Calculated properties

| Compound | Symmetry | Theory | Result | experiment |
|---|---|---|---|---|
| GdOCl | P4/nmm | PBEsol | lattice parameter a 3.903 Å; unit-cell parameter c 6.642 Å; crystal density 6.851 g/cm³; average nearest-neighbour interatomic distance 2.517 Å | a = 3.95, c = 6.672 Å (powder X-ray diffraction) |
| Mg2In3 | R-3m | r2SCAN | lattice parameter a 3.397 Å; unit-cell parameter c 35.66 Å; crystal density 5.495 g/cm³; average nearest-neighbour interatomic distance 3.062 Å; shortest In–X distance (X in the first shell) 3.049 Å; longest In bond length in the first coordination shell 3.397 Å | - |